First-principles data

La11In8Ga12ZrO48 [F222] | DFT-r2SCAN | formation enthalpy -2.7 eV per atom
Sc2Tc3Fe [P63/mmc] | DFT-r2SCAN | shear modulus μ 55 GPa | Young's modulus 149 GPa
Tb5Zn4In (110) [P4/mmm] | DFT-r2SCAN | r2SCAN energy change on adsorption of NH3 without dissociation -1.03 eV
LaNiAsO [P4/nmm], He interstitial defect (He_i) | DFT-r2SCAN | single-atom helium binding energy in the host -1.37 eV | volume occupied by a single inserted He atom 6.8 Å3 | change in total magnetization of the cell upon insertion of one He atom 0.00 μ_B
m-Li2ZrO3 | an optimally tuned hybrid with spin-orbit coupling | calculated band gap 6.4 eV; vs experiment: smallest direct gap = 5.5 eV (powder, UV-vis diffuse reflectance)
NiIrGe2 [Pmc21] | DFT-r2SCAN | formation enthalpy -0.3 eV per atom
ordered Zr0.5Ti1.5Sb (001) [I4mm] | DFT-r2SCAN | surface energy σ 1.2 J/m²
rock-salt BaTe | derived from HSE06, and from the study of doping limits (r2SCAN+rVV10, against HSE06's band edges) | doping-limit window width 4.11 eV
NaSr7Ti6Ir2O24 [P1] | DFT-HSE06 | net magnetic moment μ 0.1 μB per atom
Ba3Y2O6 [Cmce] | r2SCAN+rVV10 | cell volume per atom 18 Å^3/atom
YZrO3 [C2], (21-1) surface | DFT-r2SCAN | surface energy σ 1.0 J/m²
FeAg24Sn7 [Imm2] | DFT (LDA) | formation enthalpy 0.0 eV per atom
ZnHfO3 [R-3c] | HSE06 (on a learned potential's structures, which DFT didn't relax again where its forces were small, with any size correction from that potential's own relaxations, and in HSE06's lattice) (remark: here with no correction for the supercell's size) | HSE06 migration energy for three-dimensional vacancy-mediated O diffusion 1.03 eV
1T-PtTe2 (0001) | BEEF-vdW, on RPBE's structures | BEEF-vdW oxygen adsorption energy E_ads 2.10 eV | E_ads of OOH (BEEF-vdW) 4.22 eV | BEEF-vdW adsorption energy difference E_ads(O) − E_ads(OOH) -2.13 eV
In4GeAs2S [I-4] | r2SCAN+rVV10 | net magnetic moment μ 0.0 μB per atom
AgZnInSe3 [C2221], elements: metals | r2SCAN+rVV10 | minimum swap energy ΔE_swap over pairs of unlike atoms 0.14 eV
hexagonal GeSb4Te7 [P-3m1], Bi on Ge's site | a hydrogen-like model (on r2SCAN+rVV10's band mass) (remark: a hydrogen-like estimate) | donor level below the CBM (HSE06) 0.00 eV | min(E_T − E_V, E_C − E_T) for the deepest defect level in HSE06 0.00 eV
Hf3Zn2Ga10Al [C2], non-spin-polarized | r2SCAN+rVV10 | density 8.69 g/cm^3 | cohesive energy E_c 3.88 eV per atom | density of states at the Fermi level 0.252 per eV per atom
ZnGaON [Pmc21] | DFT-r2SCAN | cell volume per atom 12 Å^3/atom
Ge4SeS3 [P-1] | r2SCAN+D4 | E_exf 26.7 meV Å⁻² | monolayer ionization potential 5.297 eV | net magnetic moment per unit area of a freestanding monolayer 0 μB per nm² | calculated monolayer E_g,dir − E_g 0.03 eV | calculated E_g(monolayer) − E_g(bulk) 0.69 eV
CuMgVO4 (010) [Cmcm] | DFT-r2SCAN | surface energy σ 0.6 J/m²
Ag2HgGeTe4 (001) [I-42m] | r2SCAN+rVV10 | ionization potential 5.1 eV
reidite (ZrSiO4) [I41/a] | DFT-HSE06 | formation enthalpy -3.2 eV per atom; vs experiment: ZrSiO4 (phase not stated): formation enthalpy = -2034.7 kJ/mol, or -3.5147 eV/atom (298 K)
CuAl3P2Se2 [P-4m2] | DFT-r2SCAN | formation enthalpy -0.7 eV per atom
Sr2Nb5O9 (001) [P4/mmm], differently terminated | DFT-r2SCAN | surface energy σ 1.3 J/m²
layered perovskite LiLaTiO4 | DFT-HSE06 | cell volume per atom 12 Å^3/atom; vs experiment: volume = 12.28 Å³/atom (diffraction)
TiAs [P63/mmc] | r2SCAN+rVV10 | formation enthalpy -1.1 eV per atom
Ca4FeZr4Ge7O28 [P1] | DFT-r2SCAN | formation enthalpy -2.6 eV per atom
NbRu [P4/mmm] | DFT-r2SCAN | formation enthalpy -0.2 eV per atom
CoMn2O4 [I41/amd], neutral O vacancy (V_O) | r2SCAN+U | net moment change per monovacancy (ΔM_vac) 0.00 μ_B
Dy2MnIr3 [P63/mmc] | DFT-r2SCAN | cell volume per atom 18 Å^3/atom
ZrV2Ga4 [I4/mmm] | r2SCAN+rVV10 | incompressibility 130 GPa